Simulation summary

Q: What does PET-MAD-S 1.6 (machine-learned potential) give for orthorhombic Y2AlSi2 (space group No. 71)?
A: The V/N is 20.3 Å³ per atom.
Experiment gives it a volume of 20.17 Å³/atom (diffraction).

Task: estimate the PBEsol result for tetragonal NaLiSeO4 (space group No. 82).
Answer: enthalpy of formation -1.44 eV/atom